DFT results

WO2Cl2 in Pmc21, ε_[100] = -2%, uniaxial by DFT-PBEsol (remark: doubtful) → electron effective mass 0.66 m₀
DyPtBi in F-43m, +3.6% biaxial strain in the (001) plane by MACE-MPA-0 (machine-learned potential) → E_strained − E_unstrained 29.97 meV/atom, mean biaxial stress (tension positive) 4.875 GPa
WSeTe in P3m1, -3.6% biaxial strain in the (0001) plane by rev-vdW-DF2 → E_strained − E_unstrained 38.00 meV/atom, mean biaxial stress (tension positive) -7.775 GPa
KCdCl3 in Pm-3m by vdW-DF-cx → volume 27 Å^3/atom
YInAlN3 in C2/m by DFT-r2SCAN → electron effective mass 0.20 m₀
LiPSe2 in C2/m by DFT-PBE (remark: doubtful: the gap is so narrow that the bands may be crossed or inverted) → calculated VBM–CBM gap 0.1 eV
LiH2N in Pccn by HSE06@PBE → calculated VBM–CBM gap 4.6 eV
zinc-blende AlAs, ε_[001] = +4.5%, uniaxial by PBE+D3(BJ) (remark: without LO-TO splitting) → highest phonon wavenumber at q = 0 (without LO–TO splitting) 355 cm⁻¹ [observed: unstrained AlAs (zinc blende, F-43m): highest zone-centre phonon = 363 cm⁻¹ (Raman)]